tetragonal VLiRbKTe4 (#82); r2SCAN+SOC; E_form -0.8 eV atom⁻¹
rhombohedral TlCdAsSe (#160); TPSS; E_form -0.2 eV atom⁻¹
In5Al2As4P3 (R3m), +4.5% shear strain between [1-100] and [0001]; PBEsol; strain energy 4.542 meV per atom; τ 1.285 GPa
Ba2GaSi (Amm2); SevenNet-0 (machine-learned potential); mean atomic volume 34 Å3/atom
rhombohedral WTa4 (#166), uniaxial [11-20] strain of -1.5%; MACE-MPA-0 (machine-learned potential); strain energy 1.951 meV per atom; uniaxial tensile stress (negative in compression) -2.345 GPa
tetragonal Ag3Ti5 (#115); vdW-DF (remark: doubtful: it includes the strain energy of another functional's geometry); E_form 0.1 eV atom⁻¹
tetragonal Cu4FeS4 (#121), uniaxial strain ∥ [001]: +3%, transverse dimensions constant; PBEsol (remark: without LO-TO splitting); highest optical phonon frequency at Γ 354 cm-1
tetragonal ordered Ga0.2Al0.8N (#82); r2SCAN+D3(BJ) (remark: doubtful); electron band mass 0.38 m_e
rhombohedral Zn4CdSeTe4 (#160); PBEsol; mean atomic volume 28 Å3/atom
trigonal ScInRb2S4 (#164); r²SCAN; lowest optical-branch frequency at the BZ center (negative for an imaginary mode) 48.51 cm-1; one-third of the trace of the high-frequency dielectric tensor 5.058; directionally averaged long-wavelength refractive index 2.249; optical anisotropy Δn (ne − no) -0.277
trigonal AlSCl (#156); rSCAN; calculated Eg 4.2 eV
Hf2TiRh (P4/mmm); rSCAN; E_form -0.5 eV atom⁻¹
monoclinic POFCl2 (#14); r2SCAN+D4; calculated Eg 5.8 eV
wurtzite aluminum nitride (#186), -1.6% (11-20) biaxial strain; r²SCAN; εzz (z normal to the (11-20) plane) 1.056 %
Ti3ZnC (Pm-3m); HSE06 (remark: without LO-TO splitting); highest optical phonon frequency at Γ 733 cm-1
rhombohedral ordered Sn2.5Si0.5Pb2 (#160); HSE06; E_form 0.2 eV atom⁻¹
rhombohedral V2CGe (#166); HSE06 (remark: without LO-TO splitting); highest optical phonon frequency at Γ 736 cm-1
rhombohedral Al2GaInN4 (#160), -2.4% (0001) biaxial strain; r²SCAN; mean atomic volume 11 Å3/atom
tetragonal AuPd2Zr (#139), pressurized to 5 GPa; HSE06; lowest optical-branch frequency at the BZ center (negative for an imaginary mode) 128.7 cm-1
Ti (P6/mmm), -2.4% uniaxial strain along [1-100]; GFN1-xTB (tight binding); strain energy 4.937 meV per atom; uniaxial tensile stress (negative in compression) -4.232 GPa
CdZnSSe (P63mc), on the lattice of MgZnSSe; AK13; calculated Eg 2.9 eV [lab value: Cd0.5Zn0.5S0.5Se0.5 (wurtzite, P63mc): band gap = 2.43 eV (film, 300 K, optical transmission)]
rhombohedral Zr2Pt2GePb (#160); r²SCAN; lowest optical-branch frequency at the BZ center (negative for an imaginary mode) 74.98 cm-1; one-third of the trace of the high-frequency dielectric tensor 17.28; directionally averaged long-wavelength refractive index 4.157
Mg2ZnC3N6 (C2/m), at 8 GPa; HSE06; calculated Eg (direct) 4.723 eV
monoclinic Rb3BAs2 (#15), shear strain of +3.6% between the [001] and [010] directions; HSE06; calculated Eg (direct) 2.382 eV
tetragonal In2Au4La (#139); AM05 (remark: doubtful: it includes the strain energy of another functional's geometry); E_form -0.5 eV atom⁻¹
triclinic AlGaIn2Sb2P2 (#1); HSE06; calculated Eg (direct) 1.322 eV
tetragonal CuY4La (#123); r²SCAN; mean atomic volume 30 Å3/atom
monoclinic Ga2SeTe2 (#9), -1.5% biaxial strain parallel to (010), zero out-of-plane strain; r²SCAN; calculated Eg (direct) 1.436 eV [lab value: unstrained Ga2SeTe2 (defect zincblende, vacancies without long-range order, F-43m): band gap = 1.27 eV (optical transmission and reflectance)]
Pb2Cd2SSe3 (Pm); PBEsol; incompressibility 64 GPa
tetragonal Rb2SeCl4IBr (#107); HSE06; calculated Eg 2.4 eV
Ba2ZrTiO6 (Fm-3m); r2SCAN0; calculated Eg 4.9 eV [lab value: Ba2ZrTiO6 (alloy, Pm-3m): band gap = 3.3 eV (diffuse reflectance)]
A15 PtTi3, -2% (111) biaxial strain; MS2; density of states N(E) averaged over approximately EF ± 0.2 eV 1.155 states/eV per atom